Calculated properties

| formula | space group | system | method | remark | highest optical phonon frequency at Γ [cm^-1] | experimental value |
|---|---|---|---|---|---|---|
| InNb$_2$ | I4/mmm | - | PET-OMat-S (machine-learned potential) | without LO-TO splitting | 195 | - |
| SnPd$_6$Ta | P4/mmm | - | DFT-r2SCAN | without LO-TO splitting | 211 | - |
| Si$_5$CGe$_4$ | I$\bar{4}$m2 | at 12 GPa | DFT-r2SCAN | without LO-TO splitting | 601 | - |
| wolframite InTaO4 | P2/c | -1% biaxial strain in the (001) plane | PET-OMat-S (machine-learned potential) | without LO-TO splitting | 793 | unstrained InTaO4 (P2/c): highest zone-centre phonon 829 cm⁻¹ (powder, Raman scattering) |
| Sn$_2$InMgBa | I$\bar{4}$m2 | - | DFT (LDA) | without LO-TO splitting | 210 | - |
| BeZn4S3Te2 | R3m | +2% biaxial strain in the (10-10) plane, other dimensions held | DFT-HSE06 | without LO-TO splitting | 500 | - |
| ZnAuNiY | R3m | +2.25% biaxial strain in the (0001) plane, other dimensions held | SevenNet-l3i5 (machine-learned potential) | without LO-TO splitting | 166 | - |
| Ba2SrW2O9 | R-3m | +3.38% shear strain between [1-100] and [0001] | DFT-PBEsol | without LO-TO splitting | 873 | - |
| hcp Ni | - | - | SevenNet-0 (machine-learned potential) | without LO-TO splitting | 324 | - |
| CrB-type YGe | - | - | vdW-DF3-opt1 | without LO-TO splitting | 214 | - |
| BaCrNiAs2 | I-4m2 | +3.6% biaxial strain in the (100) plane, other dimensions held | DFT-r2SCAN | doubtful; without LO-TO splitting | 264 | - |
| ordered In$_{0.25}$Ga$_{0.75}$Sb$_{0.25}$As$_{0.75}$ | Amm2 | - | SevenNet-l3i5 (machine-learned potential) | without LO-TO splitting | 214 | - |
| SnHfO$_4$ | Cmmm | at 2.5 GPa | DFT-r2SCAN | without LO-TO splitting | 799 | - |
| NaAgPtF6 | P312 | - | DFT-PBEsol | without LO-TO splitting | 556 | - |
| TiRu2Ge | Fm-3m | +3.6% shear strain between [110] and [001] | PET-MAD-S 1.6 (machine-learned potential) | without LO-TO splitting | 240 | - |
| h-BN | - | +0.75% uniaxial strain along [1-100] | GFN1-xTB (tight binding) | without LO-TO splitting | 1244 | unstrained BN (hexagonal, AA' stacking, P63/mmc): highest zone-centre phonon 1366 cm⁻¹ (Raman spectroscopy) |
| NbV$_2$ZrN$_4$ | P4/mmm | - | SevenNet-0 (machine-learned potential) | not the ground state; without LO-TO splitting | 564 | - |
| ordered LaAgSb$_{0.5}$P$_{0.5}$ | P$\bar{6}$m2 | - | PET-OMat-S (machine-learned potential) | without LO-TO splitting | 206 | - |
| Zn$_3$ScY$_2$ | P4/mmm | - | PET-OMAD-S (machine-learned potential) | without LO-TO splitting | 190 | - |
| HfMgO$_3$ | Cmcm | - | DFT-PBEsol | without LO-TO splitting | 689 | - |
| Sn$_3$Ge$_8$Si | P3m1 | - | optB88-vdW | without LO-TO splitting | 346 | - |
| AgGeTaO$_5$ | C2/c | - | MACE-MPA-0 (machine-learned potential) | without LO-TO splitting | 875 | - |
| SrCa2Ga4 | Immm | +3.6% biaxial strain in the (001) plane, other dimensions held | PET-OMAD-S (machine-learned potential) | without LO-TO splitting | 186 | - |
| chalcopyrite SnCdP$_2$ | - | +4.5% shear strain between [110] and [001] | HISS | without LO-TO splitting | 371 | - |
| CaB2HfO6 | R-3c | -2.4% biaxial strain in the (0001) plane | DFT-r2SCAN | without LO-TO splitting | 1281 | - |
| NiAgYGe$_2$ | I$\bar{4}$m2 | - | DFT-PBEsol | without LO-TO splitting | 272 | - |
| CoNiCu8 | P2/m | - | DFT-PBEsol | without LO-TO splitting | 279 | - |
| ordered CaIn$_{0.5}$Ga$_{0.5}$N | P4mm | - | DFT-r2SCAN | without LO-TO splitting | 709 | - |
| B2 AlPd | - | - | AM05 | without LO-TO splitting | 244 | - |
| Ti3MoSi2 | Fmm2 | -1% uniaxial strain along [010] | DFT-HSE06 | without LO-TO splitting | 469 | - |
| IrTlTe$_2$ | P$\bar{3}$m1 | - | HISS | without LO-TO splitting | 193 | - |
| InTi$_5$ | P$\bar{6}$2m | -1% biaxial strain in the (0001) plane | DFT-PBEsol | without LO-TO splitting | 261 | - |